Computed values

crystal; space group; system; theory; result; measured
Cd3Se4Zn; P-43m; -; PBEsol; "polycrystalline Poisson's ratio ν (Hill average) 0.353; polycrystalline longitudinal sound velocity 3.771 km s⁻¹; polycrystalline shear wave velocity 1.797 km s⁻¹; Debye temperature derived from elastic moduli 201.5 K"; -
B1 yttrium antimonide; -; -; optB86b-vdW; "polycrystalline Poisson's ratio ν (Hill average) 0.257; polycrystalline longitudinal sound velocity 4.349 km s⁻¹; polycrystalline shear wave velocity 2.489 km s⁻¹; Debye temperature derived from elastic moduli 267.3 K"; -
perovskite-type BRh3Y; Pm-3m; -; r2SCAN; "polycrystalline Poisson's ratio ν (Hill average) 0.297; polycrystalline longitudinal sound velocity 5.889 km s⁻¹; polycrystalline shear wave velocity 3.167 km s⁻¹; Debye temperature derived from elastic moduli 430.5 K"; -
CsTlI3; Pm-3m; -; PBE; "polycrystalline Poisson's ratio ν (Hill average) 0.349; polycrystalline longitudinal sound velocity 2.009 km s⁻¹; polycrystalline shear wave velocity 0.967 km s⁻¹; Debye temperature derived from elastic moduli 87.97 K"; -
cubic titanium carbide; -; -; PBE; "polycrystalline Poisson's ratio ν (Hill average) 0.214; polycrystalline longitudinal sound velocity 10.05 km s⁻¹; polycrystalline shear wave velocity 6.063 km s⁻¹; Debye temperature derived from elastic moduli 920.6 K; average electron speed at the Fermi level 5.690 10⁵ m/s"; Poisson's ratio 0.182 (rock salt), longitudinal speed of sound 10.12 km/s (ceramic, ultrasonic pulse-echo), transverse speed of sound 6.1 km/s (ceramic, 96% dense, pulse-echo ultrasonic), Debye temperature 845 K (calorimetric)
AuCu3-type YTl3; Pm-3m; -; r2SCAN; "polycrystalline Poisson's ratio ν (Hill average) 0.353; polycrystalline longitudinal sound velocity 2.660 km s⁻¹; polycrystalline shear wave velocity 1.268 km s⁻¹; Debye temperature derived from elastic moduli 142.4 K"; -
Ir3Pt; Pm-3m; -; r2SCAN; "polycrystalline Poisson's ratio ν (Hill average) 0.277; polycrystalline longitudinal sound velocity 5.184 km s⁻¹; polycrystalline shear wave velocity 2.881 km s⁻¹; Debye temperature derived from elastic moduli 392.2 K"; -
rock-salt BaS; Fm-3m; -; rSCAN; "polycrystalline Poisson's ratio ν (Hill average) 0.251; polycrystalline longitudinal sound velocity 4.353 km s⁻¹; polycrystalline shear wave velocity 2.510 km s⁻¹; Debye temperature derived from elastic moduli 257.5 K"; -
cubic PTO; Pm-3m; lattice parameters set to BaTiO3 values; PBE; "polycrystalline Poisson's ratio ν (Hill average) 0.266; polycrystalline longitudinal sound velocity 5.740 km s⁻¹; polycrystalline shear wave velocity 3.243 km s⁻¹; Debye temperature derived from elastic moduli 456.1 K"; "unstrained PbTiO3 (perovskite, P4mm): Poisson's ratio 0.2 (ceramic, approximate); unstrained PbTiO3 (P4mm): Debye temperature 337 K (polycrystal, calorimetric, specific heat)"
sphalerite zinc telluride; -; -; PBE; "polycrystalline Poisson's ratio ν (Hill average) 0.283; polycrystalline longitudinal sound velocity 3.695 km s⁻¹; polycrystalline shear wave velocity 2.034 km s⁻¹; Debye temperature derived from elastic moduli 217.4 K"; Poisson's ratio 0.3 (isotropic average of measured elastic constants), longitudinal speed of sound 3.8 km/s (298 K), Debye temperature 225 K (from low-temperature elastic constants, on a single crystal)
AgNbO3; Fd-3m; -; r2SCAN; "polycrystalline Poisson's ratio ν (Hill average) 0.304; polycrystalline longitudinal sound velocity 6.044 km s⁻¹; polycrystalline shear wave velocity 3.205 km s⁻¹; Debye temperature derived from elastic moduli 441.2 K"; -
3C-silver; -; -; RPBE; "polycrystalline Poisson's ratio ν (Hill average) 0.359; polycrystalline longitudinal sound velocity 3.537 km s⁻¹; polycrystalline shear wave velocity 1.658 km s⁻¹; Debye temperature derived from elastic moduli 210.1 K"; Poisson's ratio 0.38 (298 K), longitudinal speed of sound 3.78 km/s, transverse speed of sound 1.6 km/s (0.99 fine), Debye temperature 215 K (fcc, 298 K)
SnSiGe2; P-4m2; -; PBEsol; "polycrystalline Poisson's ratio ν (Hill average) 0.240; theoretical Vickers hardness (H_v, empirical model) 6.057 GPa; polycrystalline longitudinal sound velocity 4.881 km s⁻¹; polycrystalline shear wave velocity 2.854 km s⁻¹; Debye temperature derived from elastic moduli 323.9 K"; -
B2 AlRh; Pm-3m; on the lattice of FeRh; optB88-vdW; "polycrystalline Poisson's ratio ν (Hill average) 0.308; polycrystalline longitudinal sound velocity 6.258 km s⁻¹; polycrystalline shear wave velocity 3.296 km s⁻¹; Debye temperature derived from elastic moduli 460.8 K"; -
YP (yttrium phosphide); Fm-3m; -; PBEsol; "polycrystalline Poisson's ratio ν (Hill average) 0.225; polycrystalline longitudinal sound velocity 6.198 km s⁻¹; polycrystalline shear wave velocity 3.693 km s⁻¹; Debye temperature derived from elastic moduli 434.4 K"; -
Cd3HgTe4; P-43m; -; PBEsol; "polycrystalline Poisson's ratio ν (Hill average) 0.346; polycrystalline longitudinal sound velocity 3.101 km s⁻¹; polycrystalline shear wave velocity 1.504 km s⁻¹; Debye temperature derived from elastic moduli 155.3 K"; -
Ta7Nb; Im-3m; -; PBE; "polycrystalline Poisson's ratio ν (Hill average) 0.361; polycrystalline longitudinal sound velocity 4.184 km s⁻¹; polycrystalline shear wave velocity 1.951 km s⁻¹; Debye temperature derived from elastic moduli 248.3 K"; -
LaNi2PbS6; Fm-3m; -; PBE; "polycrystalline Poisson's ratio ν (Hill average) 0.429; polycrystalline longitudinal sound velocity 4.304 km s⁻¹; polycrystalline shear wave velocity 1.521 km s⁻¹; Debye temperature derived from elastic moduli 192.2 K"; -
zinc-blende indium phosphide; -; -; r2SCAN; "polycrystalline Poisson's ratio ν (Hill average) 0.284; theoretical Vickers hardness (H_v, empirical model) 5.226 GPa; polycrystalline longitudinal sound velocity 4.938 km s⁻¹; polycrystalline shear wave velocity 2.711 km s⁻¹; Debye temperature derived from elastic moduli 304.9 K"; Poisson's ratio 0.36, microindentation hardness 4.1 GPa, longitudinal speed of sound 4.99 km/s, transverse speed of sound 3.103 km/s (zincblende, 300 K, one of two shear modes), Debye temperature 425 K (quoted as acoustic-phonon Debye temperature, approximate)
gamma-copper(I) chloride; -; -; PBEsol; "polycrystalline Poisson's ratio ν (Hill average) 0.414; polycrystalline longitudinal sound velocity 4.187 km s⁻¹; polycrystalline shear wave velocity 1.601 km s⁻¹; Debye temperature derived from elastic moduli 204.2 K"; Poisson's ratio 0.396 (zincblende, Hill average from single-crystal stiffnesses, ultrasonic pulse), longitudinal speed of sound 3.512 km/s (zincblende, Hill average from single-crystal stiffnesses, ultrasonic pulse), transverse speed of sound 1.456 km/s (zincblende, Hill average from single-crystal stiffnesses, ultrasonic pulse), Debye temperature 240 K (sphalerite, 300 K)
rock-salt barium selenide; -; -; PBE; "polycrystalline Poisson's ratio ν (Hill average) 0.250; polycrystalline longitudinal sound velocity 3.649 km s⁻¹; polycrystalline shear wave velocity 2.107 km s⁻¹; Debye temperature derived from elastic moduli 208.7 K"; -
GeSnO3; Pm-3m; -; LDA; "polycrystalline Poisson's ratio ν (Hill average) 0.306; polycrystalline longitudinal sound velocity 6.776 km s⁻¹; polycrystalline shear wave velocity 3.584 km s⁻¹; Debye temperature derived from elastic moduli 515.3 K"; -
TiTaRuPt; Pmmm; -; PBEsol; "polycrystalline Poisson's ratio ν (Hill average) 0.344; polycrystalline longitudinal sound velocity 5.024 km s⁻¹; polycrystalline shear wave velocity 2.449 km s⁻¹; Debye temperature derived from elastic moduli 330.5 K"; -
zinc-blende magnesium selenide; -; -; PBEsol; "polycrystalline Poisson's ratio ν (Hill average) 0.358; polycrystalline longitudinal sound velocity 4.558 km s⁻¹; polycrystalline shear wave velocity 2.144 km s⁻¹; Debye temperature derived from elastic moduli 242.1 K"; -
cubic perovskite GeO3Ti; -; -; PBEsol; "polycrystalline Poisson's ratio ν (Hill average) 0.304; polycrystalline longitudinal sound velocity 7.985 km s⁻¹; polycrystalline shear wave velocity 4.237 km s⁻¹; Debye temperature derived from elastic moduli 627.8 K"; -
vacancy-ordered double perovskite Rb2TiCl6; Fm-3m; -; r2SCAN; "polycrystalline Poisson's ratio ν (Hill average) 0.272; polycrystalline longitudinal sound velocity 3.041 km s⁻¹; polycrystalline shear wave velocity 1.702 km s⁻¹; Debye temperature derived from elastic moduli 186.6 K"; -
rock-salt silver bromide; Fm-3m; -; PBEsol; "polycrystalline Poisson's ratio ν (Hill average) 0.407; polycrystalline longitudinal sound velocity 3.125 km s⁻¹; polycrystalline shear wave velocity 1.240 km s⁻¹; Debye temperature derived from elastic moduli 147.2 K"; Poisson's ratio 0.398 (rock salt, 298 K, Hill average of single-crystal constants, ultrasonic pulse), longitudinal speed of sound 3.06 km/s (low temperature, LA phonon velocity near zone centre), Debye temperature 144 K (298 K, calorimetric, fitted to room-temperature data)
PdSe2 (palladium diselenide); Pa-3; -; PBEsol; polycrystalline Poisson's ratio ν (Hill average) 0.389; -
CsCl-type cesium iodide; -; -; PBE+D3(BJ); "polycrystalline Poisson's ratio ν (Hill average) 0.241; polycrystalline longitudinal sound velocity 2.207 km s⁻¹; polycrystalline shear wave velocity 1.290 km s⁻¹; Debye temperature derived from elastic moduli 117.5 K"; Poisson's ratio 0.27 (cubic, 293 K, polycrystalline average calculated from single-crystal elastic data), longitudinal speed of sound 2.225 km/s (CsCl type, 286 K, Hill average of single-crystal elastic constants, ultrasonic pulse), transverse speed of sound 1.276 km/s (CsCl type, 286 K, Hill average from single-crystal constants, ultrasonic pulse), Debye temperature 126.2 K (CsCl structure, from elastic constants, near 0 K)
GaP (gallium phosphide); F-43m; lattice parameters set to GaAs values; PBE; "polycrystalline Poisson's ratio ν (Hill average) 0.102; polycrystalline longitudinal sound velocity 5.214 km s⁻¹; polycrystalline shear wave velocity 3.472 km s⁻¹; Debye temperature derived from elastic moduli 392.0 K"; "unstrained GaP (F-43m): Poisson's ratio 0.31 (single crystal), longitudinal speed of sound 6.33 km/s, transverse speed of sound 3.75 km/s; unstrained GaP (zincblende, F-43m): Debye temperature 450 K"
Cu2Na; Fd-3m; lattice parameters set to NaAg2 values; PBEsol; "polycrystalline Poisson's ratio ν (Hill average) 0.056; polycrystalline longitudinal sound velocity 2.656 km s⁻¹; polycrystalline shear wave velocity 1.821 km s⁻¹; Debye temperature derived from elastic moduli 217.0 K"; -
TlCaCl3; Pm-3m; on the lattice of CsCaCl3; LDA; "polycrystalline Poisson's ratio ν (Hill average) 0.313; polycrystalline longitudinal sound velocity 3.358 km s⁻¹; polycrystalline shear wave velocity 1.753 km s⁻¹; Debye temperature derived from elastic moduli 190.2 K"; -